Simulation summary

Task: estimate the PBEsol result for PtCo2CuRu4 intermetallic (P4mm).
Answer: a 2.619 angstrom, c lattice constant 14.68 angstrom, theoretical density 12.88 g cm⁻³, average nearest-neighbor distance ⟨dNN⟩ 2.557 angstrom and average distance between Co and its 12 nearest neighbours 2.564 angstrom

Task: estimate the r²SCAN result for Ba5Ga5Sn intermetallic (P-6m2).
Answer: a 6.034 angstrom and c lattice constant 10.90 angstrom
In the lab, it shows a = 5.995, c = 10.86 Å (diffraction).

Task: estimate the r²SCAN result for Sn substituting for Al in La4AgZn2Al (R-3m) (1 in 4).
Answer: a 5.368 angstrom, c lattice constant 26.34 angstrom, doped-site bond distance d_avg, averaged over the 8 nearest neighbours 3.342 angstrom and ΔV/V (per-atom volumes) 0.909 %

Q: What does r2SCAN+D3(BJ) give for Zr4S2Se5Te (P3m1)?
A: The a is 3.777 angstrom and the c lattice constant is 24.71 angstrom.

Q: What does r2SCAN+D3(BJ) give for Cl substituting for S (next to 3 Ti) in Hf2TiS4Se2 (P-3m1) (25% Cl)?
A: The a is 3.626 angstrom, the c lattice constant is 17.86 angstrom, the doped-site bond distance d_avg, averaged over the 3 nearest neighbours is 2.588 angstrom and the ΔV/V (per-atom volumes) is 2.260 %.

Task: estimate the r²SCAN result for Ti5MoC6 (titanium molybdenum carbide) (C2/m).
Answer: a 5.302 angstrom, cell length b 9.188 angstrom, c lattice constant 5.303 angstrom, theoretical density 5.554 g cm⁻³, average nearest-neighbor distance ⟨dNN⟩ 2.158 angstrom and angle β between the conventional lattice vectors a and c 109.4 deg

Q: What does r²SCAN give for TaPd6Zn intermetallic (P4/mmm)?
A: The a is 3.917 angstrom, the c lattice constant is 7.763 angstrom, the theoretical density is 12.34 g cm⁻³, the average nearest-neighbor distance ⟨dNN⟩ is 2.746 angstrom and the average distance between Ta and its 12 nearest neighbours is 2.749 angstrom.

Q: What does r²SCAN give for Zn substituting for Sc in wolframite-type ScTaO4 (P2/c) (1 in 4)?
A: The a is 4.786 angstrom, the cell length b is 5.699 angstrom, the c lattice constant is 5.091 angstrom, the doped-site bond distance d_avg, averaged over the 6 nearest neighbours is 2.101 angstrom and the ΔV/V (per-atom volumes) is -0.631 %.